How well do first-principles methods describe KLiYF5 (P21/c)?

Volume
- expt.: 13.68 Å³/atom (diffraction)
- calculated, r²SCAN: 13.54 Å³/atom